Computed values

alpha-GeTe, -1% biaxial strain in the (0001) plane
functional: DFT-PBEsol
remark: without LO-TO splitting
highest Γ-point phonon frequency: 129 cm^-1
expt.: unstrained GeTe (rhombohedral, R3m): highest zone-centre phonon 122 cm⁻¹ (A1 mode, Raman)

fluorite-type CoSi₂ (Fm3̄m), -2% uniaxial strain along [001]
functional: DFT-r2SCAN
volume: 12.4 Å3/atom
expt.: unstrained CoSi2 (Fm-3m): volume 12.87 Å³/atom (diffraction)

B20 CoSi
functional: DFT-PBEsol
volume: 10.6 Å3/atom

B1 MgSe, at 1.5 GPa
functional: DFT-PBEsol
volume: 19.8 Å3/atom

La₂Se₂S (P3̄m1)
functional: SevenNet-l3i5 (machine-learned potential)
remark: doubtful: it relaxed to a cell whose proportions differ from the given one's by over 8%
Voigt–Reuss–Hill shear modulus: 11.47 GPa
isotropic Young's modulus in the Voigt–Reuss–Hill (VRH) scheme: 32.33 GPa
second-order elastic constant C11: 76.08 GPa
second-order elastic constant C12: 57.36 GPa
second-order elastic constant C13: 50.20 GPa
second-order elastic constant C33: 68.43 GPa

CaZn₅ (P6/mmm)
functional: DFT-PBEsol
intrinsic resistivity at 300 K: 12.0 μΩ-cm

β-Mg₃As₂
functional: DFT-PBE
Voigt–Reuss–Hill shear modulus: 22.83 GPa
isotropic Young's modulus in the Voigt–Reuss–Hill (VRH) scheme: 59.95 GPa
second-order elastic constant C11: 96.82 GPa
second-order elastic constant C12: 45.85 GPa
second-order elastic constant C13: 27.04 GPa

ZnSiN2 (R3m)
functional: PBEsol+D3(BJ)
directionally averaged hole effective mass (harmonic mean): 0.570 m_0

NaTl-type LiAl, +1.5% uniaxial strain along [111]
functional: DFT-PBEsol
ρ_ab (phonon-limited, 300 K): 36.13 μΩ-cm
ρ_ph(300 K) along c: 29.58 μΩ-cm
λ_e-ph: 0.284
electron mean free path λ (300 K): 12.59 nm
expt.: unstrained LiAl (NaTl type, Fd-3m): resistivity 10 μΩ cm (approximate value)

Li₂O (Fm3̄m), at 8 GPa
functional: GW (G0W0 from PBE)
calculated E_g^dir: 8.638 eV

ZnHgSeTe (R3m)
functional: Stillinger-Weber (force field)
Voigt–Reuss–Hill shear modulus: 19.13 GPa
isotropic Young's modulus in the Voigt–Reuss–Hill (VRH) scheme: 51.47 GPa
second-order elastic constant C11: 77.23 GPa
second-order elastic constant C12: 41.55 GPa
second-order elastic constant C13: 42.50 GPa
second-order elastic constant C33: 94.40 GPa

YScAl₂N₄ (P4mm)
functional: DFT-r2SCAN
remark: doubtful
m_e*: 0.28 m_0

zinc-blende InP (F-43m), -1% biaxial strain in the (111) plane
functional: DFT-PBEsol
remark: without LO-TO splitting
highest Γ-point phonon frequency: 302 cm^-1
expt.: unstrained InP (zinc blende (B3), F-43m): highest zone-centre phonon 306.9 cm⁻¹ (confocal micro-Raman)

hcp Hf, at 1.5 GPa
functional: DFT-PBEsol
volume: 21.3 Å3/atom
expt.: Hf (P63/mmc) at ambient pressure: volume 22.38 Å³/atom (diffraction)

B2 YZn, +2% biaxial strain in the (001) plane
functional: DFT-r2SCAN
product of resistivity and electron mean free path in the ab plane: 11.27 10⁻¹⁶ Ω m²
bulk resistivity × MFP, c direction: 12.09 10⁻¹⁶ Ω m²
E(ε) − E(0): 5.897 meV atom⁻¹
mean in-plane stress σ_∥ (positive = tensile): 2.144 GPa

AuAg2Sn (P3m1)
functional: DFT-PBE
remark: doubtful
Fermi velocity averaged over the Fermi surface: 11.65 10⁵ m/s

Ir₂CuAl (P3m1)
functional: DFT-r2SCAN
orientationally averaged ρλ figure of merit: 9.968 10⁻¹⁶ Ω m²
product of resistivity and electron mean free path in the ab plane: 8.867 10⁻¹⁶ Ω m²
bulk resistivity × MFP, c direction: 13.26 10⁻¹⁶ Ω m²
Poisson's ratio (Voigt–Reuss–Hill average): 0.283
longitudinal wave velocity of the polycrystalline aggregate: 5.232 km/s
S-wave velocity of the polycrystalline material: 2.879 km/s

rock-salt NaBr (Fm3̄m), at 6 GPa
functional: PET-OMAD-S (machine-learned potential)
remark: without LO-TO splitting
highest Γ-point phonon frequency: 204 cm^-1
expt.: NaBr (Fm-3m): highest zone-centre phonon 135 cm⁻¹ (film, far-infrared transmission)

Li₂PdO₂ (Immm), -2.25% uniaxial strain along [010], other dimensions held
functional: DFT-PBEsol
E(ε) − E(0): 2.585 meV atom⁻¹
σ_uniaxial (tensile > 0): -3.584 GPa

GaAlP2 (P3m1), +2% uniaxial strain along [0001]
functional: DFT-PBEsol
K_0: 81 GPa

CdTe, -3% uniaxial strain along [111]
functional: GW (G0W0 from PBE)
calculated E_g^dir: 1.278 eV
expt.: unstrained CdTe (F-43m): band gap 1.44 eV (298 K)

EuGe2-type CaSi₂
functional: WC
volume: 21.1 Å3/atom
expt.: volume 22.25 Å³/atom (diffraction)

Zr₄C₃N (Pm3̄m)
functional: DFT (LDA)
formation energy from the elements: -1.29 eV atom⁻¹

TaCoCuAl (P4mm)
functional: MACE-MPA-0 (machine-learned potential)
second-order elastic constant C44: 98.25 GPa
Poisson's ratio (Voigt–Reuss–Hill average): 0.308
longitudinal wave velocity of the polycrystalline aggregate: 5.291 km/s
S-wave velocity of the polycrystalline material: 2.785 km/s
Θ_D (elastic): 390.3 K